Measurements on unstrained FePt3 (Pm-3m) find a volume of 14.42 Å³/atom (diffraction). At the r²SCAN+rVV10 level, FePt3 (space group I4/mmm) (+0.75% biaxial strain in the (001) plane) shows a volume of 14.6 Å³ per atom.
According to PBEsol+SOC, FeNi2Au (space group #166) has a calculated band gap of 0.00 eV.
At the PET-OMat-S (machine-learned potential) level, Nb4Ni3 (space group #191) (with the lattice vectors of Nb4Au3) shows a bulk modulus of 93 GPa.
At the MACE-MPA-0 (machine-learned potential) level, Na2Li2SrP2 (space group #166) shows a lowest optical phonon at the zone centre (negative if imaginary) of 93.79 cm⁻¹.
At the r2SCAN level, Ni3Pt5Si4 (space group #121) (ordered I-42m structure with 75% unlike-atom pairs) shows a volume of 14.3 Å³ per atom.
According to HSE06, Mg4PdAg2 (space group #166) has a bulk modulus of 59 GPa.
According to PET-OMat-S (machine-learned potential), Ru5Al2In (space group #65) has a bulk modulus of 203 GPa.
At the r²SCAN+SOC level, Ag2TcFCl5 (space group I4mm) (on the lattice of K2TcFCl5) shows a density of states within about 0.2 eV of the Fermi level of 0.889 states/eV per atom.
At the GLLB-SC level, cadmium metaborate (space group #87) shows a hole mass (harmonic mean over directions) of 2.509 m_e.
According to HSE06, Mo2Ta2S5Te3 (space group #156) has a calculated band gap of 0.00 eV.
According to PBE0, C30H12S4 (space group P-1) has a calculated smallest direct gap of 2.103 eV.
At the PBEsol level, LiAgF2 (space group #51) (remark: doubtful: the gap is so narrow that the bands may be inverted) shows a mean electron mass of 0.46 electron masses.
According to PBEsol, SrCaZr3O8 (space group Cm) has an energy of formation of -3.36 eV per atom.
At the HSEsol level, VNi5 (space group #12) (with the lattice vectors of TiNi5) shows a calculated band gap of 0.00 eV.
According to SOGGA11, CaMn2P2 (space group #139) (ferromagnetic) has a net moment of 0.36 μB per atom.
At the PBEsol+DMFT level, NiBiNO (space group #129) shows a calculated band gap of 0.00 eV.
At the PET-OMat-S (machine-learned potential) level, Ba5Ga (space group P4/mmm) shows a volume of 53.5 Å³ per atom.
At the r2SCAN level, B7NAs6 (space group #119) shows a hole mass (harmonic mean over directions) of 0.253 m_e.
At the PBEsol level, ScBiFe2O6 (space group #146) (ferromagnetic (0001) planes stacked antiferromagnetically) shows a calculated band gap of 0.83 eV.
At the r²SCAN+rVV10 level, FeCo3Pt4Ni6 (space group Pm) shows a volume of 12.3 Å³ per atom.
According to LDA, carbon dioxide (space group #60) has an energy of formation of -1.37 eV per atom.
At the rSCAN level, SnGe3C6 (space group R3m) shows a density of states within about 0.2 eV of the Fermi level of 0.158 states/eV per atom.
According to PET-OMat-S (machine-learned potential), YPt2Sb (space group P63/mmc) has a lowest optical phonon at the zone centre (negative if imaginary) of 54.83 cm⁻¹.
At the HSE06 level, Na4Y2ScInTe8 (space group #12) (remark: doubtful: it includes the strain energy of another functional's geometry) shows an energy of formation of -1.27 eV per atom.